First-principles data

compound, space group, system, theory, result, measured
titanium niobium vanadium nitride (Ti3Nb2V2N7), R3m, +0.75% biaxial strain parallel to (0001), GGA-PBEsol, "near-Fermi-level density of states (DOS, window half-width ≈ 0.4 eV) 0.577 states/eV per atom; avg. in-plane stress (+ = tension) 3.571 GPa", -
Fe4Pd4Pt5 intermetallic, I4/m, -, GGA-PBEsol, "near-Fermi-level density of states (DOS, window half-width ≈ 0.4 eV) 0.897 states/eV per atom; DOS spin polarization near EF -33.57 %; maximum atom-resolved spin moment 3.064 Bohr magnetons", -
PdNiIn2Bi intermetallic, P3m1, "+2.25% equibiaxial strain in (10-10), other strain components zero", r²SCAN, nearest-neighbor distance averaged over all atoms 2.783 Å; d_min(In–first shell) 2.749 Å; longest In–X distance (X = first-shell neighbor) 3.337 Å, -
C20H8Cl2Mn2O8S2, P-1, -, LDA, theoretical minimum direct band gap 1.974 eV, -
Fe4STe3, P4mm, "+4.5% equibiaxial strain in (001), other strain components zero", PBEsol+DMFT, largest local d moment surviving at long times in the paramagnet 1.935 Bohr magnetons; largest instantaneous d-electron local moment 2.428 Bohr magnetons; mass enhancement m*/m 4.039, -
2H-BaNiO3, P6_3/mmc, -, GGA-PBEsol, electron band mass 1.28 mₑ, -
PtAgCu6 intermetallic, P4/mmm, -, SevenNet-0 (machine-learned potential), modulus of rigidity (Hill average) 42.40 GPa; Young's modulus (Voigt–Reuss–Hill average) 115.2 GPa; single-crystal elastic constant C11 173.4 GPa; single-crystal elastic constant C12 113.4 GPa; single-crystal elastic constant C13 120.3 GPa; single-crystal elastic constant C33 163.4 GPa, -
CaZrO3, Cmcm, on the lattice of SrZrO3, GGA-PBEsol, theoretical energy band gap 3.5 eV, -
magnesium cadmium telluride (MgCd3Te4), I-42m, +1.5% biaxial strain parallel to (110), GGA-PBEsol, cell volume per atom 35 Å^3/atom, -
RuIrNi4Al2C, P4/mmm, +2.4% uniaxial strain along [110], optPBE-vdW, "near-Fermi-level density of states (DOS, window half-width ≈ 0.4 eV) 0.622 states/eV per atom", -
Co2Ag3Cu3 intermetallic, Amm2, "+4.5% shear, axes [010] and [001]", HSE, "near-Fermi-level density of states (DOS, window half-width ≈ 0.2 eV) 0.199 states/eV per atom; DOS spin polarization near EF 4.73 %; maximum atom-resolved spin moment 2.241 Bohr magnetons", -
chromium boride (Cr3B4), Immm, at a pressure of 12 GPa, r²SCAN, cell parameter a 2.862 Å; b lattice parameter 2.896 Å; lattice parameter c 12.84 Å; density 6.216 g cm⁻³; nearest-neighbor distance averaged over all atoms 1.898 Å; d_min(B–first shell) 1.705 Å, "Cr3B4 (Immm): a = 2.949, b = 2.992 Å (powder, X-ray diffraction, on the paper's own axes); Cr3B4 (Immm) at ambient pressure: density = 5.763 g/cm³ (X-ray density)"